Calculated properties

* FeSi2 [Cmce], -1.5% biaxial strain in the (100) plane: PBEsol0 atomic volume 11.6 Å³ per atom [lab value: unstrained FeSi2 (Cmce): volume 12.54 Å³/atom (diffraction)]
* hexagonal LiSe [P63/mmc, hexagonal]: PBEsol+D3(BJ) atomic volume 17.8 Å³ per atom